Computed values

| Compound | Space group | Case | observed | Theory | Volume per atom [A^3/atom] |
|---|---|---|---|---|---|
| Li2NbO6Ta | R3 | - | - | PET-MAD-S 1.6 (machine-learned potential) | 10.5 |
| w-BN | P63mc | +2% uniaxial strain along [1-100] | unstrained BN (F-43m): volume 5.91 Å³/atom (diffraction) | GFN1-xTB (tight binding) | 6.0 |
| CdF4Pb | R-3m | - | - | PBE | 15.8 |
| Al2K2SSe3 | P3m1 | - | - | PET-OMAD-S+D3(BJ) (machine-learned potential) | 25.7 |
| Al3Si2 | Immm | - | - | PBEsol | 15.2 |
| BrCsI2Pb | P4/mmm | - | BrCsI2Pb (P21/m): volume 48.16 Å³/atom (295 K, diffraction) | LDA | 43.9 |
| AlO3Y | Cc | - | AlO3Y (P63/mmc): volume 12.34 Å³/atom (diffraction) | BLYP | 15.6 |
| HfNb2Si4Zr | Pmmm | external pressure of 3 GPa | - | PBEsol | 16.0 |
| ordered MgTe0.5S0.5 | P4/mmm | - | - | TPSS | 22.4 |
| RuCo2NiSi8 | Cm | +2% uniaxial strain along [001] | - | GFN1-xTB (tight binding) | 14.8 |
| Pb3Se2Te | C2/c | -2.4% biaxial strain parallel to (100) | - | MACE-MPA-0 (machine-learned potential) | 31.3 |
| InLiO | P4/mmm | at 7.5 GPa | - | LDA | 11.9 |
| RuIr | P-6m2 | - | - | SCAN | 13.6 |
| Fe7Nb4Ti2 | R-3m | - | - | PBE | 13.9 |
| GeYSbS4 | I-4m2 | - | - | PBE | 23.8 |
| ordered PbS0.5Se0.5 | P4/mmm | -2.4% biaxial strain parallel to (001) | - | SCAN | 26.6 |